DFT results

TaNb4C5 (space group I4/m) by DFT (r2SCAN) → crystal density 9.06 g/cm^3, E_hull (compound itself excluded from the hull) 12 meV atom⁻¹, E_coh 7.82 eV per atom, density of states at the Fermi level 0.34 per eV per atom
Mg2SeS (space group No. 160), temperature: 300 by Boltzmann equation in PET-MAD, on a structure that the potential relaxed and DFT didn't → MLIP-BTE fraction of phonon thermal conductivity arising from intermode tunneling at 300 K 0.52 %, 4-phonon scattering normalised by total scattering for heat-transporting modes at 300 K (phonon Boltzmann equation, MLFF) 10.8 %, phonon mean free path at 50% cumulative lattice thermal conductivity at 300 K (BTE, machine-learning potential) 74.3 nm, lattice contribution to the a-axis thermal conductivity at 300 K (MLFF + BTE) 23.54 W/mK, lattice thermal conductivity κ_b at 300 K from BTE calculations with an ML potential 23.54 W/mK, κ_L along c at 300 K (MLIP-BTE) 15.58 W/mK
K2InGaSn4 (space group Cc), (11-1) surface by r2SCAN+rVV10 (remark: may be polar) → surface energy σ 0.61 J m-2
Sc3HfN4 (space group No. 194) by DFT (r2SCAN) (remark: the magnetic order is undecided) → net magnetization 0.05 μ_B/atom
NiPtCr2O6 (space group No. 146) by r2SCAN+U → atomic volume 10.1 Å³ per atom
PbBi3 (space group No. 229) by r2SCAN+rVV10 → ΔE_f 0.06 eV per atom
NaAu3Hf2O6 (space group C2/m), (11-1) surface by DFT (r2SCAN) → surface energy σ 0.98 J m-2
MgV2Ir3Sb3 (space group No. 44) by DFT (r2SCAN) → shear modulus 64 GPa, Young's modulus E 170 GPa
Ti3B2N2 (space group No. 166) by DFT (r2SCAN) → net magnetization 0.00 μ_B/atom
AlAcO3 (space group No. 221), temperature: 300 by Boltzmann equation in PET-MAD, on a structure that the potential relaxed and DFT didn't → MLIP-BTE fraction of phonon thermal conductivity arising from intermode tunneling at 300 K 2.23 %, 4-phonon scattering normalised by total scattering for heat-transporting modes at 300 K (phonon Boltzmann equation, MLFF) 5.2 %, phonon mean free path at 50% cumulative lattice thermal conductivity at 300 K (BTE, machine-learning potential) 47.1 nm, lattice contribution to the a-axis thermal conductivity at 300 K (MLFF + BTE) 16.53 W/mK, lattice thermal conductivity κ_b at 300 K from BTE calculations with an ML potential 16.53 W/mK, κ_L along c at 300 K (MLIP-BTE) 16.53 W/mK
CaTi2O4-type MgCr2O4 by r2SCAN+U → ΔE_f -2.52 eV per atom [observed: MgCr2O4 (Fd-3m): formation enthalpy -1784 kJ/mol (298.15 K, assessed experimental thermochemistry)]
SbPO4 (space group No. 11) by r2SCAN+rVV10 → bulk modulus B 46 GPa [observed: bulk modulus 36 GPa (monoclinic layered, 300 K, high-pressure powder XRD)]
Au3Sn (space group No. 59) by r2SCAN+rVV10 → atomic volume 18.8 Å³ per atom
Mg3N2 (space group No. 12) by DFT (r2SCAN) → crystal density 2.71 g/cm^3, E_hull (compound itself excluded from the hull) 108 meV atom⁻¹, E_coh 3.76 eV per atom [observed: Mg3N2 (Ia-3): density 2.712 g/cm³ (298 K), cohesive energy 439.58 kcal/mol (0 K)]
Cu3ScSe3 (space group No. 148) by r2SCAN+rVV10 → atomic volume 18.2 Å³ per atom
Dy6ZnTiO12 (space group Cm), (22-1) surface by DFT (r2SCAN) → surface energy σ 1.12 J m-2
MgCdCl4 (space group No. 10) by HSE06+D3 → atomic volume 23.0 Å³ per atom
LiNi2O4 (space group No. 212) by r2SCAN+U → largest atomic magnetic moment 1.67 μ_B, magnetization 0.00 T, min(E_non-FM) − E_FM -2 meV per magnetic atom
Mg2Fe3Si3N8 (space group No. 5) by DFT (r2SCAN) → bulk modulus B 187 GPa
Ge4SiS6 (space group No. 9) by hybrid DFT (HSE06) → calculated electronic band gap 2.18 eV
LiPtHg (space group F-43m) by r2SCAN+rVV10 → atomic volume 19.8 Å³ per atom
SnF3 (space group No. 148) by hybrid DFT (HSE06) → calculated direct band gap 5.94 eV, calculated E_g^SOC 5.42 eV
CdP2 (space group I4122), temperature: 300 by Boltzmann equation in PET-MAD, on a structure that the potential relaxed and DFT didn't → MLIP-BTE fraction of phonon thermal conductivity arising from intermode tunneling at 300 K 1.52 %, 4-phonon scattering normalised by total scattering for heat-transporting modes at 300 K (phonon Boltzmann equation, MLFF) 8.1 %, phonon mean free path at 50% cumulative lattice thermal conductivity at 300 K (BTE, machine-learning potential) 80.1 nm, lattice contribution to the a-axis thermal conductivity at 300 K (MLFF + BTE) 3.98 W/mK, lattice thermal conductivity κ_b at 300 K from BTE calculations with an ML potential 3.98 W/mK, κ_L along c at 300 K (MLIP-BTE) 6.52 W/mK [observed: CdP2 (P43212): thermal conductivity 15 W/(m K) (single crystal, 300 K)]
Co3RuGa4 (space group No. 229) by DFT (PBEsol) → crystal density 9.63 g/cm^3, E_hull (compound itself excluded from the hull) 0 meV atom⁻¹, density of states at the Fermi level 0.34 per eV per atom